Simulation summary

antiperovskite Ce3AlN (Pm-3m, No. 221); r²SCAN; K0: 62 GPa
lutetium cobalt iodide Lu2Co2I (P63/mmc, No. 194); r²SCAN; formation energy: -0.5 eV per atom
InAsTe3 (R3m, No. 160); vdW-DF-cx; net magnetization: 0.0 μB per atom
Mn-Co compound MnCo7 (Fm-3m, No. 225); PBEsol+DMFT at 600 K with a fixed double counting; magnetic-ion contribution to the states at the poorer edge of the DMFT gap (0 if there is no gap or a wide band sets it): 0.00 %
antifluorite dilithium oxide; r2SCAN+rVV10; average volume per atom: 8 Å^3/atom [observed: volume = 8.22 Å³/atom (diffraction)]
kesterite Ag2ZnSnTe4; HSE06; calculated bandgap energy: 0.9 eV
GaAlSb2 (P-4m2); r2SCAN+rVV10; formation energy: -0.2 eV per atom
Ba3Si2As4 (C2/c, No. 15); DD-r2SCANH with spin-orbit coupling; bandgap difference (lowest direct − fundamental, DD-r2SCANH): 0.11 eV
filled skutterudite CeRu4Sb12; r²SCAN; net magnetization: 0.0 μB per atom
MgGeP2 (magnesium germanium diphosphide) (I-42d, No. 122); the RPA on formation and cohesion (on r2SCAN's orbitals); formation energy from exact exchange plus RPA correlation (EXX+RPA): -0.42 eV per atom; cohesive energy E_coh from ACFDT-RPA: 3.40 eV per atom
mcbirneyite (copper(II) orthovanadate); r2SCAN+U; calculated minimum direct band gap: 1.83 eV
quadruple perovskite SrCu3Fe4O12 (Im-3, No. 204); r²SCAN; net magnetization: 0.7 μB per atom
barium aluminum sulfide BaAl4S7 (Pmn21, No. 31); G0W0 with the Bethe-Salpeter equation (from r2SCAN); G0W0-BSE energy of the first direct exciton: 4.85 eV; calculated Eb of the optical-gap exciton: 0.41 eV
Pt2S3 (platinum sesquisulfide) (R-3m, No. 166); HSE06; calculated bandgap energy: 0.0 eV
calcium thallium nitride Ca3TlN (Pm-3m, No. 221); r²SCAN; net magnetization: 0.0 μB per atom
NaGeBO4 (I-4, No. 82); HSE06; calculated minimum direct band gap: 6.89 eV; calculated Eg^SOC: 6.53 eV
BiGeTe3 (R-3, No. 148), start: HSE06; G0W0@HSE06 with spin-orbit coupling; G0W0 class margin: 0.46 eV; E_inv (G0W0, negative for inverted bands): 0.46 eV
Y3Ni6Ge2 (Im-3m), double counting: fixed, bands: r2scan, kelvin: 600; r2SCAN+DMFT at 600 K with a fixed double counting, paramagnetic; DMFT gap in the paramagnetic phase: 0.0 eV; mass enhancement m*/m from DFT+DMFT: 1.26
Ca4NH5 (Immm, No. 71); HSE06; calculated bandgap energy: 2.4 eV
magnesium tantalum nitride Mg2TaN3 (Cmc21, No. 36); r²SCAN; net magnetization: 0.0 μB per atom
Ba2SiSe4 (P21/m); r2SCAN+rVV10; ρ_calc: 4.89 g/cm^3; formation energy with respect to competing phases: -83 meV per atom; cohesion energy: 4.59 eV per atom [observed: density = 4.9 g/cm³ (monoclinic, calculated from X-ray cell)]
B2 ScAl (Pm-3m, No. 221), (100) slab; PBEsol; γ_surf: 1.6 J/m^2
magnesium nickel oxide MgNi4O8 (R-3m, No. 166); r2SCAN+DMFT at 600 K; proportion of the DMFT states at the poorer bandgap edge belonging to one kind of magnetic ion: 0.00 %
Bi2WO6 (C2/m); r²SCAN; net magnetization: 0.0 μB per atom
Mn-Ir compound MnIr3 (Pm-3m, No. 221); r²SCAN; K0: 287 GPa
Ta2O5 (ditantalum pentoxide) (C2, No. 5); r²SCAN; formation energy: -2.7 eV per atom [observed: Ta2O5 (phase not stated): formation enthalpy = -489 kcal/mol (298 K)]
PtAg3 (Pm-3m); r²SCAN; net magnetization: 0.0 μB per atom
Ti2GeN (P63/mmc), (20-21) surface; r²SCAN; γ_surf: 1.6 J/m^2
Mg4TeS3 (Pm-3m, No. 221); diffusion Monte Carlo on cohesion (with LDA's fixed nodes); DMC cohesive energy: 3.59 eV per atom
AgIBr4 (C2/c); HSE06; net magnetization: 0.0 μB per atom
CaNi4As3 (Pnma); r²SCAN; K0: 97 GPa
Sr-Au-Cd compound SrAu2Cd5 (Immm, No. 71); r²SCAN; ρ_calc: 9.19 g/cm^3; formation energy with respect to competing phases: 21 meV per atom; cohesion energy: 2.12 eV per atom; electronic DOS g(EF): 0.39 per eV per atom